PET-OMat-S (machine-learned potential) predicts that Fe3Sn (P63/mmc) (+1% biaxial strain in the (10-10) plane, other dimensions held) has an energy relative to the unstrained cell of 2.229 meV/atom and a mean in-plane stress, positive in tension of 2.463 GPa. HSE06 predicts that AlHf₂NbO₈ (I4̄m2) (-0.8% biaxial strain in the (001) plane) has an onset of strong absorption (10 per μm) of 5.656 eV, a reflectance at 589 nm of 11.00 %, a refractive index at 589 nm of 1.992, an extinction coefficient at 589 nm of 0.000, a refractive index at 193 nm of 2.494 and an extinction coefficient at 193 nm of 0.383. evGW0@r2SCAN gives Ag₂CdGeS₂Se₂ (Fmm2) a calculated band gap of 1.1 eV. HSE06 gives K₂CdCl₄ (C2/m) a calculated smallest direct gap of 5.397 eV. TASK predicts that FeTeCl7 (P1) (at 8 GPa) has a net magnetic moment of 0.6 μB per atom. r²SCAN predicts that Sc3Ni2Ag (P4/mmm) (-1.2% biaxial strain in the (100) plane) has a lattice constant c of 9.902 Å, a density of 5.903 g/cm³, a mean distance to the nearest neighbour of 2.761 Å, a shortest distance from Ag to its first shell of neighbours of 2.950 Å, a longest distance from Ag to its first shell of neighbours of 3.402 Å and a strain normal to the (100) plane of 1.326 %. HSE06 gives Sr2LiAgIn4Pb2 (Amm2) a volume of 28 Å³ per atom. PBEsol gives FePd₂Ni₅ (I4/mmm) (at 6 GPa) a net magnetic moment of 0.8 μB per atom. r²SCAN predicts that PuPd2Si2 (I4/mmm) (+0.8% biaxial strain in the (110) plane) has a net magnetic moment of 0.0 μB per atom. HSE06 predicts that Ba3SrTaNbO9 (P3m1) has a calculated band gap of 4.7 eV. MS-PBEl predicts that ZnSnSSe (P6₃mc) (+1% biaxial strain in the (0001) plane, other dimensions held) has a hole mass (harmonic mean over directions) of 0.656 m_e. MACE-MPA-0 (machine-learned potential) predicts that ZrSi₄C₅ (R3m) has a volume of 12 Å³ per atom. TPSS predicts that Hf₂TaGe₂ (P4/mbm) has a volume of 18 Å³ per atom. r²SCAN predicts that Hf2Fe6B (Fm-3m) has a density of 10.47 g/cm³, a mean distance to the nearest neighbour of 2.148 Å, a lattice constant a of 7.640 Å and a mean distance from the Fe site to its first shell of neighbours of 1.990 Å. MVS predicts that Ti₄Mo₃ (Cm) has a density of states within about 0.2 eV of the Fermi level of 1.053 states/eV per atom. PBEsol predicts that CuAl2-type Cr₂B (-1% uniaxial strain along [001]) has a volume of 9 Å³ per atom. As measured, unstrained Cr2B (I4/mcm) has a volume of 9.67 Å³/atom (diffraction). HSE06 predicts that In₄BiS₃ (I4/mmm) (at 1.5 GPa) has a density of states within about 0.2 eV of the Fermi level of 0.303 states/eV per atom. SOGGA predicts that Mg8TiSi3Se16 (Pm) has a mean electron effective mass of 2.25 electron masses. PBEsol gives Sn₂Ge₃O₈ (C2/m) (on the lattice of Zn2Ge3O8) a calculated smallest direct gap of 1.694 eV. GFN1-xTB (tight binding) predicts that TaW₇ (I4/mmm) has a bulk modulus of 323 GPa. r²SCAN gives Li₃AgAl₄O₈ (R3̄m) a hole mass (harmonic mean over directions) of 1.551 m_e. PBEsol predicts that LiPt4PdSb (P4/mmm) has a formation energy of -0.3 eV per atom. PBEsol predicts that Sr₄Sb₂S (I4/mmm) has a hole mass (harmonic mean over directions) of 0.282 m_e. GAM gives Ta₈BP₃ (P422) a formation energy of -0.8 eV per atom. r²SCAN gives SnSi₆C₃Ge₄ (Cm) (+1.5% uniaxial strain along [100], other dimensions held) a density of states within about 0.4 eV of the Fermi level of 0.162 states/eV per atom. LDA predicts that AsS (C2/c) (at 4.5 GPa) has a hole mass (harmonic mean over directions) of 0.476 m_e. PET-OMAD-S (machine-learned potential) predicts that CaY₃Zn₈ (R3m) has a lowest optical phonon at the zone centre (negative if imaginary) of 79.50 cm⁻¹. r²SCAN gives Fe₅Pb (P4/mmm) a net magnetic moment of 2.3 μB per atom. PBEsol predicts that Mn2Pt3Pd3 (P1) has a formation energy of -0.1 eV per atom. r²SCAN gives LiYbMn₂P₂ (P3̄m1) (remark: not the ground state; doubtful) a formation energy of -0.6 eV per atom. PBEsol gives Ti5Ru3Ga2 (P3m1) a formation energy of -0.2 eV per atom. r²SCAN predicts that Ga2NSb (P3m1) has a volume of 19 Å³ per atom.